Calculations on Nb-site Na (Na_Nb) in cubic Nb3Sn (on 1 of 24 sublattice sites) with DFT-r2SCAN yield a lattice parameter along the a axis of 5.316 Å, a mean dopant-site bond length (CN = 14) of 3.152 Å and a relative change in mean atomic volume of 0.650 %. With DFT-PBEsol, we obtain for Ga-site Al (Al_Ga) in Gd3GaO (space group C222, no. 21) (on 1 of 6 sublattice sites) a lattice parameter along the a axis of 6.648 Å, a unit-cell edge length b of 6.652 Å, a c of 4.701 Å, a mean dopant-site bond length (CN = 12) of 3.330 Å and a relative change in mean atomic volume of 0.312 %. Calculations on Zn-site Cu (Cu_Zn) (next to 4 Te) in HgZnSeTe (space group P-4m2, no. 115) (on 1 of 8 sublattice sites) with DFT-r2SCAN yield a lattice parameter along the a axis of 4.290 Å, a c of 12.39 Å, a mean dopant-site bond length (CN = 4) of 2.548 Å and a relative change in mean atomic volume of -1.002 %. With DFT-PBEsol, we obtain for Co-site In (In_Co) in TaCo2 (space group Fd-3m, no. 227) (on 1 of 16 sublattice sites) a lattice parameter along the a axis of 6.717 Å, a mean dopant-site bond length (CN = 6) of 2.469 Å and a relative change in mean atomic volume of 3.366 %. With r2SCAN+rVV10, we obtain for Mo2SeTe3 (space group P1) a lattice parameter along the a axis of 3.480 Å, a unit-cell edge length b of 6.026 Å and a c of 14.42 Å. With DFT-r2SCAN, we obtain for Ge2Si9C (space group Cm, no. 8) a lattice parameter along the a axis of 6.491 Å, a unit-cell edge length b of 11.24 Å and a c of 6.491 Å. With DFT-r2SCAN, we obtain for LiBC (space group P63/mmc) a lattice parameter along the a axis of 2.740 Å, a c of 6.990 Å, a crystal density of 2.175 g/cm3, an average distance from each atom to its closest neighbor of 1.840 Å and a shortest interatomic distance of 1.582 Å. Measurements on it find a = 2.75, c = 7.058 Å (hexagonal layered, ordered B-C layers, x-ray diffraction). Calculations on MnFe5CoNi5 (space group P4mm, no. 99) with DFT-PBEsol yield a lattice parameter along the a axis of 2.452 Å and a c of 21.17 Å. With DFT-HSE06, we obtain for K2PbMo2O8 (space group R-3m, no. 166) a lattice parameter along the a axis of 6.074 Å, a c of 20.89 Å, a crystal density of 4.517 g/cm3, an average distance from each atom to its closest neighbor of 1.948 Å and a mean bond length at the Mo site for 4-fold coordination of 1.760 Å. Calculations on C15 TaV2 (space group Fd-3m, no. 227) with DFT-r2SCAN yield a lattice parameter along the a axis of 7.108 Å. Measurements on it find a = 7.16 Å (diffraction). Calculations on Y5NiPb3 (space group P6_3/mcm, no. 193) with DFT-r2SCAN yield a lattice parameter along the a axis of 9.119 Å and a c of 6.741 Å. With DFT-r2SCAN, we obtain for Ru-site Au (Au_Ru) (site 3 of 5) in Ru9Ir (space group P-6m2, no. 187) (2.78% Au doping) a lattice parameter along the a axis of 2.710 Å, a c of 21.46 Å, a mean dopant-site bond length (CN = 12) of 2.715 Å and a relative change in mean atomic volume of 0.619 %. With DFT-r2SCAN, we obtain for YPd3Se4 (space group Pm-3n, no. 223) a lattice parameter along the a axis of 6.991 Å. Calculations on W-site Cr (Cr_W) in W2C (space group Pbcn, no. 60) (on 1 of 16 sublattice sites) with DFT-r2SCAN yield a lattice parameter along the a axis of 4.703 Å, a unit-cell edge length b of 6.049 Å, a c of 5.186 Å, a mean dopant-site bond length (CN = 3) of 2.029 Å and a relative change in mean atomic volume of -1.174 %. Calculations on Sc5SbTe4 (space group I4/m, no. 87) with DFT-r2SCAN yield a lattice parameter along the a axis of 9.312 Å, a c of 5.884 Å, a crystal density of 5.577 g/cm3, an average distance from each atom to its closest neighbor of 2.901 Å and a shortest interatomic distance of 2.859 Å. With r2SCAN+D3(BJ), we obtain for Se substituting for Si in 1T-SiTe2 (space group P-3m1) (25% Se) a lattice parameter along the a axis of 3.829 Å, a c of 6.694 Å, a mean dopant-site bond length (CN = 6) of 2.842 Å and a relative change in mean atomic volume of 1.988 %. Calculations on Te-site Br (Br_Te) in Ca2TeCl2 (space group P-3m1, no. 164) (on 1 of 6 sublattice sites) with DFT-r2SCAN yield a lattice parameter along the a axis of 4.502 Å, a c of 7.962 Å, a mean dopant-site bond length (CN = 6) of 3.317 Å and a relative change in mean atomic volume of -1.012 %. With DFT-r2SCAN, we obtain for Te-site P (P_Te) (next to 1 Cd and 3 Hg) in Cd3HgS2Te2 (space group R3m, no. 160) (on 1 of 8 sublattice sites) a lattice parameter along the a axis of 4.353 Å, a c of 43.06 Å, a mean dopant-site bond length (CN = 4) of 2.476 Å and a relative change in mean atomic volume of -2.447 %. With DFT-r2SCAN, we obtain for MnIrPtGa (space group I-4m2, no. 119) a lattice parameter along the a axis of 4.039 Å and a c of 6.980 Å. Calculations on TiNb2 (space group I4/mmm, no. 139) with DFT-r2SCAN yield a lattice parameter along the a axis of 3.308 Å, a c of 9.699 Å, a crystal density of 7.312 g/cm3, an average distance from each atom to its closest neighbor of 2.816 Å and a shortest interatomic distance of 2.787 Å. Calculations on Cs4PtO4 (space group I4/m, no. 87) with DFT-r2SCAN yield a lattice parameter along the a axis of 8.580 Å, a c of 5.978 Å, a crystal density of 5.968 g/cm3, an average distance from each atom to its closest neighbor of 2.310 Å and a shortest interatomic distance of 1.945 Å. Calculations on B-site C (C_B) in Pt3B2 (space group R-3c, no. 167) (on 1 of 16 sublattice sites) with DFT-r2SCAN yield a lattice parameter along the a axis of 5.923 Å, a c of 12.11 Å, a mean dopant-site bond length (CN = 7) of 2.265 Å and a relative change in mean atomic volume of -0.084 %. With DFT-r2SCAN, we obtain for ZnAl2GeN4 (space group I-42m) a lattice parameter along the a axis of 4.462 Å and a c of 8.725 Å. Calculations on Sc-site Zr (Zr_Sc) (site 2 of 2) in Sc2AlN3 (space group Pmmn, no. 59) (on 1 of 16 sublattice sites) with DFT-r2SCAN yield a lattice parameter along the a axis of 3.062 Å, a unit-cell edge length b of 4.428 Å, a c of 9.215 Å, a mean dopant-site bond length (CN = 6) of 2.204 Å and a relative change in mean atomic volume of 0.318 %. With DFT-HSE06, we obtain for Ti substituting for Si in MgCu2SiS4 (space group Pmn21) (1 in 4) a lattice parameter along the a axis of 7.606 Å, a unit-cell edge length b of 6.494 Å, a c of 6.225 Å, a mean dopant-site bond length (CN = 4) of 2.266 Å and a relative change in mean atomic volume of 1.294 %. Calculations on RbBe4As2P (space group C2/m, no. 12) with DFT-PBEsol yield a lattice parameter along the a axis of 6.449 Å, a unit-cell edge length b of 3.765 Å, a c of 11.38 Å, a crystal density of 3.704 g/cm3, an average distance from each atom to its closest neighbor of 2.355 Å and a mean bond length at the P site for 4-fold coordination of 2.330 Å. Calculations on Fe substituting for Mo (next to 4 Mo, 1 Ta and 3 Ti) in Ti3TaMo8 (space group Immm) (1 in 24) with DFT-r2SCAN yield a lattice parameter along the a axis of 4.436 Å, a unit-cell edge length b of 8.875 Å, a c of 9.578 Å, a mean dopant-site bond length (CN = 8) of 2.684 Å and a relative change in mean atomic volume of -0.911 %. With r2SCAN+D3(BJ), we obtain for ZrTaSnSe6 (space group Cm, no. 8) a lattice parameter along the a axis of 19.80 Å, a unit-cell edge length b of 3.686 Å, a c of 6.152 Å, a crystal density of 6.395 g/cm3, an average distance from each atom to its closest neighbor of 2.629 Å and a cell angle beta (conventional cell) of 90.53 degrees. Calculations on TaNb2MoSe8 (space group Pmm2, no. 25) with r2SCAN+rVV10 yield a lattice parameter along the a axis of 3.427 Å, a unit-cell edge length b of 12.97 Å and a c of 5.947 Å. Calculations on TiNi2ZnAl4 (space group I4/mmm) with DFT-r2SCAN yield a lattice parameter along the a axis of 3.915 Å and a c of 14.12 Å. With DFT-r2SCAN, we obtain for Cu substituting for Zn (site 2 of 2) in Cd2ZnTe3 (space group P1) (1 in 4) a lattice parameter along the a axis of 4.483 Å, a unit-cell edge length b of 7.832 Å, a c of 11.99 Å, a mean dopant-site bond length (CN = 4) of 2.611 Å and a relative change in mean atomic volume of -1.307 %. Calculations on Al-site Zn (Zn_Al) (site 3 of 3) in BaSc4Al5 (space group P4/mmm, no. 123) (on 1 of 20 sublattice sites) with DFT-r2SCAN yield a lattice parameter along the a axis of 3.487 Å, a c of 17.82 Å, a mean dopant-site bond length (CN = 14) of 3.125 Å and a relative change in mean atomic volume of -0.192 %.